Computed values

- FeNi5(010) surface (space group Cmmm, #65), 5.2 Å thick film: HSEsol (remark: doubtful: it includes the strain energy of another functional's geometry) specific surface energy 2.32 J/m²
- SrAcFeO4 (space group I4mm, #107), point defect Zn(Fe), sublattice concentration 1/5: DFT-PBEsol ΔE_sub -0.18 eV
- CoAg2Cu (space group R3m): r2SCAN+rVV10 theoretical VBM–CBM gap 0.00 eV
- La4Ag3AuSi4 (space group Imm2, #44): PET-OMAD-S (machine-learned potential) Γ-point frequency of the computational cell's topmost phonon branch 279.4 1/cm
- Ca2MgCu4(101) surface (space group I4/mcm, #140), 9.0 Å thick film: DFT-PBEsol workfunction 3.49 eV
- Hf2TaGe6(001) surface (space group C222, #21), 6.9 Å thick film: HSE03 theoretical VBM–CBM gap 0.00 eV
- Ca2Cu4SiGe (space group P-3m1, #164): r2SCAN-L density of electronic states g(E) within roughly 0.2 eV on either side of the Fermi level 0.345 states/eV per atom
- LuZnSn2(100) surface (space group P4/nmm, #129), 8.5 Å thick film: vdW-DF2 (remark: doubtful: it includes the strain energy of another functional's geometry) specific surface energy 0.56 J/m²
- WSi2C3(010) surface (space group Imm2, #44), 14.3 Å thick film: r2SCAN+SOC (remark: doubtful: it includes the strain energy of another functional's geometry) specific surface energy 1.44 J/m²
- Nb2AlC MAX phase (space group P63/mmc), Bi substituting for Nb, 1 in 16: N12 density of electronic states g(E) within roughly 0.4 eV on either side of the Fermi level 0.410 states/eV per atom
- Pt4Cu2Al9 (space group P3m1, #156), point defect In(Al) (site 6 of 9), sublattice concentration 1/27: DFT-HSE06 density of electronic states g(E) within roughly 0.4 eV on either side of the Fermi level 0.162 states/eV per atom
- B3Si (space group Imma), Cu substituting for B (site 1 of 4), 1 in 48: r2SCAN+D3(BJ) theoretical largest E_g near the Fermi energy 0.400 eV, theoretical energy gap between occupied and unoccupied states 0.400 eV [lab value: undoped B3Si (Imma): band gap = 2.0 eV (diffuse reflectance)]
- AuAg (space group Pmma), (001) surface, 10.0 Å film: DFT-PBEsol specific surface energy 1.03 J/m²
- AgCd2GaS4 (space group I-42m, #121): DFT-PBEsol elastic constant C13 58.24 GPa, elastic constant C33 79.05 GPa, elastic constant C44 26.99 GPa, Poisson's ratio (Voigt–Reuss–Hill average) 0.365, v_L (polycrystal) 4.370 km/s, shear sound speed (polycrystalline) 2.013 km/s
- Hf4Zr4Ir4Co3Ni (space group P-43m, #215): PBEsol+DMFT (remark: not the ground state) highest long-lived on-site d-electron moment in the paramagnetic (PM) phase 0.761 μ_B, maximum instantaneous local moment of a d shell 1.528 μ_B, quasiparticle mass enhancement 1/Z 1.594
- Sr3Cu2AgZn3 (space group P-62c, #190): DFT-r2SCAN calculated density 5.527 g/cc, average distance from each atom to its closest neighbor 2.890 Å, lattice parameter along the a axis 7.678 Å, lattice parameter c 8.167 Å, avg. distance from Ag to its 9 NNs 3.103 Å, avg. distance from Cu to its 9 NNs 2.947 Å
- Pd4As(001) surface (space group P-42_1c, #114), 11.3 Å thick film: HSEsol theoretical VBM–CBM gap 0.00 eV
- Ti2TaNb3(010) surface (space group P-1, #2), 16.0 Å thick film: DFT-HSE06 density of electronic states g(E) within roughly 0.2 eV on either side of the Fermi level 0.980 states/eV per atom
- CoPtNi2 (space group P4mm), (110) surface, 3.7 Å film: HSEsol (remark: doubtful) workfunction 4.79 eV
- MgAg3Ga3 (space group R-3m, #166): PET-OMAD-S (machine-learned potential) average volume per atom 18.4 Å3/atom
- CaRhGeSi2(100) surface (space group I4mm, #107), 8.3 Å thick film: WC (remark: doubtful: it includes the strain energy of another functional's geometry) specific surface energy 1.11 J/m²
- CdHgSSe (space group Cm, #8): DFT-r2SCAN (remark: doubtful: the gap is so narrow that the bands may be inverted) directional harmonic mean hole mass ⟨1/m_h*⟩⁻¹ 0.105 mₑ
- KCeSe4 (space group P4/nbm, #125): EV93 density of electronic states g(E) within roughly 0.4 eV on either side of the Fermi level 0.839 states/eV per atom, spin polarization ratio near the Fermi energy 74.85 %, maximum spin magnetic moment on a single atom 0.842 μ_B
- Ag2GeS2Se (space group Cmc2_1, #36): HSE12s theoretical VBM–CBM gap 1.65 eV
- Ti12Al4C7P (space group P-6m2, #187), far configuration: OFR2 density of electronic states g(E) within roughly 0.4 eV on either side of the Fermi level 0.340 states/eV per atom
- MgB4 (space group Pnma, #62), point defect Sn(B) (5-fold site), sublattice concentration 1/32: MN15-L theoretical largest E_g near the Fermi energy 0.213 eV, theoretical energy gap between occupied and unoccupied states 0.000 eV
- ZrMoSe4, point defect Bi(Se) (next to 2 Mo and 1 Zr) in a sheet, sublattice concentration 1/24: DFT-HSE06 (remark: doubtful: a missing or small moment may come from starting with too little spin, or none) workfunction 5.70 eV
- RbAuS2(100) surface (space group Cmcm, #63), 5.7 Å thick film: DFT-HSE06 average distance from each atom to its closest neighbor 2.555 Å, slab thickness between the outermost nuclei 2.979 Å, shortest interatomic distance 2.338 Å
- CSiGe2 (space group Pmn2_1, #31): BEEF-vdW density of electronic states g(E) within roughly 0.4 eV on either side of the Fermi level 0.052 states/eV per atom, enthalpy of mixing ΔH_mix from the Pmmn end members CSi3 and CGe3 7.211 meV atom⁻¹
- Pd2Si (space group P-62m, #189): HSEsol average volume per atom 13.6 Å3/atom [lab value: volume = 13.94 Å³/atom (diffraction)]
- Li3IrO4 (space group P-1, #2), neutral point defect V(O) (next to 2 Ir and 4 Li), simulation box of 32 atoms: M06-SX theoretical energy gap between occupied and unoccupied states 1.693 eV, total spin moment m_s of the cell 0.000 μ_B, maximum spin magnetic moment on a single atom 1.489 μ_B
- SrMgAlSi3 (space group P3m1, #156): PET-MAD-S 1.6 (machine-learned potential) VRH shear modulus G 27.29 GPa, Young's modulus E in the Hill approximation 69.48 GPa, Γ-point frequency of the computational cell's topmost phonon branch 308.8 1/cm, enthalpy of mixing ΔH_mix from the P6/mmm end members SrMgSi4 and SrMgAl4 -41.18 meV atom⁻¹, Poisson's ratio (Voigt–Reuss–Hill average) 0.273, v_L (polycrystal) 5.341 km/s